Computed values

Within SevenNet-0 (machine-learned potential), Zn2Al3 (space group R-3m) is found to have an isotropic shear modulus μ (Hill approximation) of 11.15 GPa, a Hill-averaged Young's modulus of 31.56 GPa, a single-crystal elastic constant C11 of 86.60 GPa, a single-crystal elastic constant C12 of 60.17 GPa, a single-crystal elastic constant C13 of 48.98 GPa and a single-crystal elastic constant C33 of 72.34 GPa.

Within PET-MAD-S 1.6 (machine-learned potential), AgBS2 (space group C2/m) (on the lattice of AgBSe2) (remark: without LO-TO splitting) is found to have a highest-frequency Γ mode without LO–TO splitting of 735 1/cm.

Within B1WC, PbZn3Hg2S5Se (space group No. 8) is found to have a computed VBM–CBM gap of 1.52 eV.

AlBN2 (space group No. 31) was studied in vdW-DF3-opt1, where its mean atomic volume equals 8.1 Å3/atom.

Y2GaCu3O6 (space group C2/m) was studied in AM05 (remark: doubtful), where its direction-averaged hole mass mh (harmonic mean) equals 2.559 m0.

Within WC, FePt (space group No. 123) (in the unit cell of TaPt) is found to have a density of states within about 0.2 eV of the Fermi energy of 0.773 states/eV per atom, a mean Fermi speed of 4.594 10⁵ m/s, a spin polarization near the Fermi level of -46.94 % and a maximum atom-resolved spin moment of 3.132 μ_B. When FePt (P4/mmm) is measured, the ordered moment is 2.8 μB (for Fe, by neutron diffraction, on a bulk sample).

Hf2CN (space group No. 194) was studied in BEEF-vdW, where its mean atomic volume equals 12.5 Å3/atom.

Cs3KAg2P2 (space group Pm) was studied in DFT (PBEsol) (remark: doubtful), where its static dielectric constant ε0 equals 13.3.

LiNbO2 (space group P63/mmc) (+1% uniaxial strain along [11-20]) was studied in DFT (PBEsol) (remark: without LO-TO splitting), where its highest-frequency Γ mode without LO–TO splitting equals 700 1/cm.

Within HISS, NbTi3C2N2 (space group No. 139) (in the unit cell of HfTi3C2N2) is found to have a density of states within about 0.2 eV of the Fermi energy of 0.256 states/eV per atom.

Within rev-vdW-DF2, rock-salt HgO (space group No. 225) is found to have a formation energy of -0.29 eV atom⁻¹. In the lab, HgO (yellow, Pnma) shows a formation enthalpy of -90.21 kJ/mol (298 K).

rock-salt SrO (-2.4% biaxial strain parallel to (110)) was studied in r2SCAN meta-GGA, where its E_strained − E_unstrained equals 12.86 meV/atom and its average in-plane normal stress (+ tensile, − compressive) equals -4.934 GPa.